DFT results

lithium titanium ruthenium germanide (LiTiRuGe) (F-43m); PBEsol with the coupling to phonons; electronic heat capacity coefficient γ_el: 26.68 mJ/(mol K²)
CaCl2 (Pbcn); r2SCAN+rVV10; volume: 27.2 Å³ per atom [expt.: CaCl2 (Pnnm): volume = 28.09 Å³/atom (diffraction)]
indium chromium oxide (In3Cr5O12) (I2_13); r2SCAN+U; m*_DOS,e: 0.77 mₑ; minimum CB to CB+1 separation ΔE_min around the CBM: 0.10 eV; electron effective mass in the lightest direction: 1.97 mₑ; electron effective mass in the heaviest direction: 1.97 mₑ; CB to CB+1 separation ΔE at the CBM k-point: 0.23 eV; hole density-of-states effective mass: 12.78 mₑ
barium hafnium oxide (Ba2HfO4) (I4/mmm); a calculation of effective masses (r2SCAN on HSE06's structure, without spin-orbit coupling); m_h* along the lightest direction: 0.93 mₑ; maximum eigenvalue of the hole effective-mass tensor: 3.40 mₑ; energy separation to the next band at the valence band maximum: 0.52 eV; minimum CB to CB+1 separation ΔE_min around the CBM: 0.14 eV; smallest energy separation to the next band among states near the valence band maximum: 0.24 eV
ThRhBi intermetallic (F-43m); r²SCAN; volume: 26.1 Å³ per atom
cadmium zirconium oxide (CdZrO3) (R3c); r2SCAN+rVV10; average electron effective mass: 0.43 mₑ
Si12O23 (P1); r²SCAN; formation energy: -2.95 eV atom⁻¹
CaAgAs (P-62m); PET-OMAD, Reuss's bound at 300 K (on a structure that the potential relaxed and DFT didn't); Reuss bulk modulus at room temperature from a machine-learning interatomic potential: 61 GPa
ordered Sn0.5Ge0.5SiH (P3m1); r2SCAN+rVV10; net magnetic moment μ: 0.00 μB/atom
holmium copper sulfide (HoCuS2) (P3m1); r2SCAN+rVV10; volume: 19.7 Å³ per atom [expt.: HoCuS2 (Pnma): volume = 20.76 Å³/atom (diffraction)]
scandium tantalum oxide (ScTaO4) (Cmmm); r²SCAN; volume: 11.9 Å³ per atom
cesium iron phosphide (CsFe2P2) (I4/mmm); r2SCAN+rVV10, from the optical spectrum; Drude plasma frequency: 2.56 eV
ZrNI (R-3m); r2SCAN+rVV10; calculated bandgap: 0.96 eV
holmium palladium germanide (HoPd4Ge3) (P4/mmm); PBEsol, at 300 K with vibrations; finite-temperature volume V at room temperature (DFT-PBEsol, vibrations included): 17.27 Å³ per atom
rubidium calcium fluoride (RbCaF3) (Pm-3m); HSE; calculated bandgap: 8.77 eV [expt.: band gap = 10.9 eV]
titanium iron silicide (TiFeSi) (P-62m); r²SCAN; mass density: 5.54 g cm⁻³; energy relative to the most stable decomposition products: -31 meV/atom; cohesive energy: 5.32 eV atom⁻¹; D(E_F): 0.43 per eV per atom [expt.: TiFeSi (ordered Fe2P-type superstructure, orthorhombic, Ima2): density = 5.51 g/cm³ (X-ray density)]
elpasolite Rb2KGaF6 (Fm-3m); r2SCAN+rVV10; volume: 16.6 Å³ per atom
K2NbVO6 (Amm2); HSE; calculated bandgap: 3.55 eV
vanadium oxide (V2O5) (P4/n); r²SCAN (remark: without LO-TO splitting); highest-frequency Γ mode without LO–TO splitting: 1032 cm^-1 [expt.: V2O5 (layered V2O5 (PDF 41-1426), Pmmn): highest zone-centre phonon = 996 cm⁻¹ (powder, operando Raman spectroscopy)]
barium indium telluride (BaIn2Te4) (Ama2); r2SCAN+rVV10, averaged at 300 K; average effective mass of holes: 0.95 mₑ
TaCO4 (Cmmm); r2SCAN+rVV10; mass density: 4.70 g cm⁻³; energy relative to the most stable decomposition products: 84 meV/atom; cohesive energy: 6.84 eV atom⁻¹
MgAl2Te2S2 (R-3m); r2SCAN+rVV10; calculated bandgap: 2.68 eV
Cs2CuScBr6 (Fm-3m); r²SCAN; volume: 31.0 Å³ per atom
Sr2ScAsS2 (I4/mmm); r²SCAN; static dielectric constant: 51.2